DFT results

At the DFT-LDA level, Mg4BeSi10O25 (space group Cmme) shows a formation energy from the elements of -3.09 eV/atom.
According to r2SCAN meta-GGA, Ta3Re2Au5 (space group P4/mmm) has a formation energy from the elements of -0.17 eV/atom.
At the HSE06 hybrid DFT level, CsGaSi7Te12 (space group R3) shows a formation energy from the elements of -0.26 eV/atom.
At the r2SCAN+D4 level, Si2OS3 (space group C2) shows a formation energy from the elements of -1.25 eV/atom.
At the HSE06+D3 level, Ga2TeSe2 (space group Imm2) shows a formation energy from the elements of -0.56 eV/atom.
At the r2SCAN meta-GGA level, BaSeO3 (space group Cc) shows a formation energy from the elements of -1.99 eV/atom. As measured, BaSeO3 (P21/m) has a formation enthalpy of -1041 kJ/mol.
At the r2SCAN+rVV10 level, Ba5Sb3 (space group P63/mcm) shows a formation energy from the elements of -1.26 eV/atom.
At the r2SCAN meta-GGA level, TiNbRu2 (space group P4/mmm) shows a formation energy from the elements of -0.55 eV/atom.